DFT results

As measured, Cu (Fm-3m) has a C11 of 170 GPa (fcc), a C12 of 123 GPa (fcc, single crystal, 298 K) and a C44 of 75.8 GPa (fcc). When copper (Cu) is calculated with GGA-PBEsol, the density of electronic states g(E) within roughly 0.2 eV on either side of the Fermi level is 0.310 states/eV per atom, the average Fermi velocity is 10.70 10⁵ m/s, the elastic stiffness c11 is 201.4 GPa, the elastic stiffness c12 is 154.6 GPa and the elastic stiffness c44 is 91.16 GPa.
We ran r²SCAN on B1 lanthanum monotelluride and found that its density of electronic states g(E) within roughly 0.2 eV on either side of the Fermi level is 0.685 states/eV per atom, its average Fermi velocity is 6.584 10⁵ m/s, its Voigt–Reuss–Hill shear modulus is 23.02 GPa, its polycrystalline Young's modulus (Hill) is 60.98 GPa, its elastic stiffness c11 is 144.7 GPa and its elastic stiffness c12 is 14.59 GPa.
When Sr2VTaO6 (P4/mmm) is calculated with GGA-PBEsol, the density of electronic states g(E) within roughly 0.2 eV on either side of the Fermi level is 0.241 states/eV per atom, the DOS spin polarization near EF is 70.24 % and the highest spin moment of any atom is 1.337 μ_B.
When Ba2BiNbO6 (P4/mmm, No. 123) (at 7.5 GPa) is calculated with GGA-PBEsol, the density of electronic states g(E) within roughly 0.2 eV on either side of the Fermi level is 0.139 states/eV per atom.
When Sr2TiNbO6 (P4/mmm) (+1.5% biaxial strain in the (001) plane) is calculated with WC, the density of electronic states g(E) within roughly 0.2 eV on either side of the Fermi level is 0.197 states/eV per atom.
When germanium monotelluride (GeTe) (F-43m, No. 216) is calculated with rVV10, the density of electronic states g(E) within roughly 0.2 eV on either side of the Fermi level is 0.219 states/eV per atom, the average Fermi velocity is 3.596 10⁵ m/s and the relative total energy (R3m phase taken as zero) is 280.1 meV/atom.
We ran GGA-PBEsol on InSnTe2 (P4/mmm, No. 123) ((001)-plane biaxial strain: -1%) (remark: doubtful) and found that its density of electronic states g(E) within roughly 0.2 eV on either side of the Fermi level is 0.403 states/eV per atom.
In experiments on PdMn (P4/mmm) at ambient pressure, the ordered moment is 4.4 μB (for Mn, neutron diffraction). When PdMn (Pm-3m, No. 221) (at 10 GPa) is calculated with GGA-PBE, the density of electronic states g(E) within roughly 0.2 eV on either side of the Fermi level is 0.560 states/eV per atom, the average Fermi velocity is 5.929 10⁵ m/s, the DOS spin polarization near EF is -44.46 % and the highest spin moment of any atom is 3.900 μ_B.
When B2 cobalt aluminide (Pm-3m, No. 221) (at 10 GPa) is calculated with revTPSS, the density of electronic states g(E) within roughly 0.2 eV on either side of the Fermi level is 0.338 states/eV per atom.
We ran GGA-PBEsol on TiNiSi4 (Amm2, No. 38) (remark: doubtful: the average over energy may be far from the value at the Fermi level itself, and can even change the other way) and found that its density of electronic states g(E) within roughly 0.2 eV on either side of the Fermi level is 0.556 states/eV per atom.
When TaC (Fm-3m) is measured, the shear modulus is 216 GPa (room-temperature experiment of Brown et al. 1966), the Young's modulus is 560 GPa, the C11 is 550 GPa (B1, single crystal, neutron data) and the C12 is 150 GPa (B1, single crystal, neutron data). We ran r²SCAN on rock-salt tantalum monocarbide and found that its density of electronic states g(E) within roughly 0.2 eV on either side of the Fermi level is 0.299 states/eV per atom, its average Fermi velocity is 10.18 10⁵ m/s, its Voigt–Reuss–Hill shear modulus is 227.3 GPa, its polycrystalline Young's modulus (Hill) is 557.7 GPa, its elastic stiffness c11 is 739.7 GPa and its elastic stiffness c12 is 140.7 GPa.
We ran GGA-PBE on Zr3TaAl2C2 (P3m1, No. 156) (under uniaxial strain of -1.5% in the [0001] direction) and found that its density of electronic states g(E) within roughly 0.2 eV on either side of the Fermi level is 0.362 states/eV per atom, its elastic strain energy is 2.298 meV/atom and its uniaxial stress (+ tensile, − compressive) is -2.921 GPa.